Simulation summary

crystal & space group & system & measured & functional & remark & result \\
\hline
AgLaMg$_{5}$ & No. 123 & - & - & PBEsol+D3(BJ) & - & calculated energy gap 0.00 eV \\
Sr2Mn3As2O2 & I-4m2 & on the lattice of Ba2Mn3As2O2 & - & r2SCAN & without LO-TO splitting & maximum zone-center phonon frequency (no LO-TO splitting) 416 1/cm \\
Hg$_{4}$SSe$_{3}$ & No. 215 & - & - & PBEsol & - & cell volume per atom 28.1 Å3/atom \\
Y2ScPt6Pd3 & C2/m & - & - & BEEF-vdW & - & cell volume per atom 17.4 Å3/atom \\
O$_{3}$Sb$_{2}$ & No. 43 & - & O3Sb2 (Fd-3m): volume 17.10 Å³/atom (diffraction) & PET-OMAD-S (machine-learned potential) & - & cell volume per atom 23.1 Å3/atom \\
FeCr2S4 & C2/m & - & FeCr2S4 (cubic spinel, Fd-3m): highest zone-centre phonon 380 cm⁻¹ (single crystal, FIR reflectivity) & r2SCAN & without LO-TO splitting & maximum zone-center phonon frequency (no LO-TO splitting) 446 1/cm \\
gamma-AlTi & - & - & - & PBEsol & - & min. optical phonon freq. at Γ (imag. as negative) 272.2 1/cm \\
ScSeF & C2/m & - & - & SG4 & - & mean electronic dielectric constant ε$_{∞}$ 6.531; static refractive index n(0) averaged over directions 2.556 \\
Ba$_{3}$Ge$_{2}$S$_{8}$Sr & No. 6 & constrained to the Ba$_{3}$SrGe$_{2}$Se$_{8}$ lattice & - & B3LYP & - & calculated energy gap 3.79 eV \\
Cu$_{2}$Se$_{4}$SnZn & No. 121 & - & Cu2Se4SnZn (tetragonal, I-4): band gap 1.0 eV & HSE06 & - & calculated direct gap E$_{g}$,dir 0.621 eV \\
AgF$_{4}$Sr & No. 140 & - & - & HSE06 & - & density of electronic states g(E) within roughly 0.4 eV on either side of the Fermi level 0.442 states/eV per atom \\
MoNb$_{2}$S$_{8}$Zr & No. 156 & - & - & LDA & doubtful & cell volume per atom 18.6 Å3/atom \\
Si$_{3}$Sn & No. 44 & - & - & GFN1-xTB (tight binding) & - & cell volume per atom 24.1 Å3/atom \\
AlC$_{2}$N$_{2}$Zr$_{3}$ & No. 156 & - & - & r2SCAN & - & cell volume per atom 13.9 Å3/atom \\
S$_{5}$V$_{2}$ & No. 11 & +1% (001) biaxial strain, out-of-plane dimension fixed & - & rVV10 & without LO-TO splitting & maximum zone-center phonon frequency (no LO-TO splitting) 529 1/cm \\
Ga$_{2}$S$_{2}$Se$_{2}$Sr & No. 66 & - & - & PET-MAD-S 1.6+D3(BJ) (machine-learned potential) & without LO-TO splitting & maximum zone-center phonon frequency (no LO-TO splitting) 381 1/cm \\
BrCl$_{2}$Cs$_{2}$I$_{3}$Pb$_{2}$ & No. 38 & - & - & PET-OMat-S (machine-learned potential) & - & Γ-point frequency of the computational cell's topmost phonon branch 201.8 1/cm \\
Au$_{3}$HfNaTe$_{4}$ & No. 215 & - & - & MS1 & - & cell volume per atom 30.1 Å3/atom \\
Cs$_{2}$GeH$_{6}$Si & No. 6 & constrained to the Rb$_{2}$SiGeH$_{6}$ lattice & - & PBEsol & - & calculated energy gap 1.79 eV \\
As$_{3}$Bi$_{2}$GaIn$_{4}$ & No. 160 & - & - & HSE06 & - & cell volume per atom 31.0 Å3/atom \\
MgIn2SnAs4 & I-42m & at 2 GPa & - & PBEsol & without LO-TO splitting & maximum zone-center phonon frequency (no LO-TO splitting) 304 1/cm \\
Cu$_{2}$MgSeSiTe$_{3}$ & No. 8 & ε$_{biax}$ = +1.5% in the (001) plane & - & PET-MAD-S 1.6 (machine-learned potential) & - & total energy per atom referenced to zero strain 2.217 meV per atom; average in-plane normal stress (+ tensile, − compressive) 0.892 GPa \\
Hf2AlC & R-3m & - & - & PET-OMat-S (machine-learned potential) & - & min. optical phonon freq. at Γ (imag. as negative) 128.2 1/cm \\
BiCl$_{2}$ScSe$_{2}$ & No. 8 & - & - & MACE-MPA-0+D3(BJ) (machine-learned potential) & - & enthalpy of formation -1.40 eV per atom \\
PbGe4SiN8 & R3m & - & - & HSE06 & - & calculated direct gap E$_{g}$,dir 1.990 eV \\
AlVO4 & C2/m & - & - & LDA & - & calculated energy gap 2.38 eV \\
RhPtAl2 & Cmmm & - & - & MACE-MPA-0 (machine-learned potential) & - & cell volume per atom 14.1 Å3/atom \\
Cu$_{2}$LiS$_{4}$V & No. 111 & - & - & PBEsol & - & bulk modulus K 29 GPa \\
HgTe$_{5}$Zn$_{4}$ & No. 160 & uniaxial [1$\bar{1}$00] strain of +1.5% & - & HSE06 & - & min. optical phonon freq. at Γ (imag. as negative) 23.13 1/cm \\
Al$_{4}$GeLa$_{2}$SiZn$_{2}$ & No. 38 & - & - & HISS & - & density of electronic states g(E) within roughly 0.4 eV on either side of the Fermi level 0.377 states/eV per atom; E$_{mix}$ (ref. LaZnAl$_{2}$Si and LaZnAl$_{2}$Ge, both I4mm) -0.069 meV per atom \\
Cu$_{2}$RuTi & No. 123 & - & - & r2SCAN & - & cell volume per atom 12.9 Å3/atom \\
Cr$_{5}$Ti & No. 12 & ε$_{biax}$ = -2.4% in the (010) plane & - & r²SCAN+rVV10 & - & density of electronic states g(E) within roughly 0.2 eV on either side of the Fermi level 0.631 states/eV per atom \\